Computed values

- α-SnSe [Pnma], sheet, 4 layers: DFT (LDA) calculated bandgap energy 0.69 eV; vs observed: SnSe (alpha phase monolayer, staggered black-phosphorus type, Pnma): band gap 2.12 eV (monolayer, film, 4.2 K, scanning tunneling spectroscopy)